First-principles data

[PBEsol] Mg5Zn2O7 [C2/m], +1.5% uniaxial strain along [010]: static ε_r = 14.3
[MACE-MPA-0 (machine-learned potential)] C40 NbSi2: V/N = 14.7 Å³ per atom; vs experiment: volume 14.60 Å³/atom (diffraction)
[PBE] Ti2Si3C5 [R3m], on the lattice of Zr2Si3C5: mean NN distance = 1.994 angstrom, average of the 4 shortest interatomic distances from the Ti site = 2.090 angstrom
[PBE] Mn2FeCo [P4mm], +1.5% biaxial strain in the (110) plane, other dimensions held: calculated band gap = 0.00 eV
[PBE+U] Rb2CoP2O7 [Cc]: max. atomic spin moment m_s = 2.720 Bohr magnetons
[PBEsol] LiC [Immm], +3% biaxial strain in the (010) plane (remark: without LO-TO splitting): highest-frequency Γ mode without LO–TO splitting = 1886 1/cm; vs experiment: unstrained LiC (Immm): highest zone-centre phonon 1872 cm⁻¹ (powder, Raman at room temperature)
[MS2] GaP (remark: without LO-TO splitting): highest-frequency Γ mode without LO–TO splitting = 374 1/cm; vs experiment: highest zone-centre phonon 364.8 cm⁻¹ (far-infrared ellipsometry)
[HSE06] MoSeTe, sheet (remark: doubtful): VBM depth below vacuum = 5.90 eV
[PBEsol] ZrSi2C3 [P63mc]: density ρ = 4.178 g/cm3, mean NN distance = 1.938 angstrom, unit-cell parameter a = 3.211 angstrom, c-axis lattice parameter = 16.33 angstrom, average of the 4 shortest interatomic distances from the Zr site = 2.131 angstrom
[WC] CuAu-I ordered InGaAs2 [P-4m2]: V/N = 26.0 Å³ per atom
[BLYP] Co2NiCu [Cm]: magnetic moment = 0.92 μB per atom
[optB88-vdW] LaNbSe4 [I41/a], -3% biaxial strain in the (001) plane: calculated band gap = 0.73 eV
[r²SCAN] Ba2TiZrO6 [P4/mmm]: density ρ = 6.130 g/cm3, mean NN distance = 2.187 angstrom, unit-cell parameter a = 5.785 angstrom, c-axis lattice parameter = 4.127 angstrom, average of the 6 shortest interatomic distances from the Zr site = 2.095 angstrom
[PBEsol] Sr2TiSnO6 [P4/mmm] (remark: doubtful): hole effective mass (harmonic mean over directions) = 1.065 mₑ
[r²SCAN+rVV10] NbMoNi6 [P-6m2]: mean density of states in a window of roughly ±0.2 eV centred on E_F = 0.659 states/eV per atom
[PBEsol] Cd2HfTiO6 [R3], +1% biaxial strain in the (0001) plane: ε_zz (z normal to the (0001) plane) = -1.139 %